Simulation summary

1. NbS2 (P63/mmc): PBE+D3(BJ) cell parameter a 3.300 Å, lattice constant c 11.49 Å, D_calc 4.813 g/cm3, mean NN distance 2.463 Å, average spacing between adjacent layers 5.744 Å [measured: a = 3.33, c = 11.95 Å (X-ray diffraction), density 4.41 g/cm³ (hexagonal)]
2. NbMoGe2Si2 (Pm), In substituting for Ge (next to 1 Ge, 4 Mo, 1 Nb and 4 Si), 25% In: rSCAN density of states within about 0.4 eV of the Fermi energy 0.463 states/eV per atom
3. theta-tantalum mononitride, Se-for-N substitution (Se_N), 1 in 18: DFT (LDA) density of states within about 0.4 eV of the Fermi energy 0.083 states/eV per atom
4. orthorhombic Co3Fe2NiP4 (Pmm2): DFT-r2SCAN (remark: doubtful: it includes the strain energy of another functional's geometry) enthalpy of formation -0.4 eV atom⁻¹
5. monoclinic YLuCl6 (C2), two-dimensional crystal, 1 layer: PBE+D3(BJ) electron affinity χ 3.2 eV
6. Nb2CN (R-3m), Ti substituting for Nb, 12.5% Ti: DFT-PBE density of states within about 0.4 eV of the Fermi energy 0.330 states/eV per atom
7. NiSi (Pmmn), (010) surface, 11.4 Å film: DFT-PBEsol work function φ 5.0 eV [measured: NiSi (Pnma): work function 4.84 eV (approximate value)]
8. CuPt-ordered InGaAs2 (R3m), Ge substituting for In, 1 in 7: optB88-vdW (remark: doubtful: it includes the strain energy of another functional's geometry) energy of substitution 0.7 eV